First-principles data

r²SCAN+rVV10 gives AcPoCl (space group Pnma) a magnetization M of 0.0 μB/atom. PBE gives BC4 (space group R-3m) a magnetization M of 0.0 μB/atom. PBE gives Co2AlB2 (space group Cmmm) a magnetization M of 0.1 μB/atom. r2SCAN gives RbKCrO4 (space group P3m1) a magnetization M of 0.0 μB/atom. LDA gives Th7Ge3 (space group P6_3mc) a magnetization M of 0.0 μB/atom. PBE predicts that NaBO2 (space group Fd-3m) has a magnetization M of 0.0 μB/atom. r2SCAN gives Cr3ZnC (space group R-3m) a magnetization M of 0.0 μB/atom. PBE gives stannite Cu2MnSnSe4 (space group I-42m) a magnetization M of 0.0 μB/atom. r2SCAN gives BiHfTaS6 (space group R3) a magnetization M of 0.0 μB/atom. r²SCAN+U predicts that NiBO3 (space group Cmcm) has a magnetization M of 0.0 μB/atom. r2SCAN gives KAu (space group Pm-3m) a magnetization M of 0.0 μB/atom. r2SCAN predicts that Ba4Cu3FeO8 (space group P4_2/mmc) has a magnetization M of 0.0 μB/atom. r2SCAN gives EuHCl (space group P4/nmm) a magnetization M of 2.3 μB/atom. r²SCAN+U predicts that LuCrO3 (space group Pnma) has a magnetization M of 0.0 μB/atom. PBE gives ordered YPtSb0.5As0.5 (space group P-4m2) a magnetization M of 0.0 μB/atom. PBE predicts that LiGaSi (space group F-43m) has a magnetization M of 0.0 μB/atom. r²SCAN+D4 gives C2H4O3Se (space group P-1) a magnetization M of 0.0 μB/atom. PBE gives ZnBeS2 (space group I-42d) a magnetization M of 0.0 μB/atom. As measured, CeSi (Pnma) has a saturation moment per atom of 0.875 μB (orthorhombic FeB-type, single crystal). r2SCAN gives CeSi (space group Pnma) (remark: the magnetic order is undecided) a magnetization M of 0.0 μB/atom. r2SCAN gives Li4Ni2Ga2Ge (space group P3m1) a magnetization M of 0.0 μB/atom. PBE gives BaSO4 (space group I4_1/amd) a magnetization M of 0.0 μB/atom. r2SCAN predicts that RaPtO3 (space group P6_3mc) has a magnetization M of 0.0 μB/atom. r²SCAN+D4 gives AuSBr (space group P2_1/c) a magnetization M of 0.0 μB/atom. PBE predicts that La3Pt2Sn3 (space group Cmcm) has a magnetization M of 0.0 μB/atom.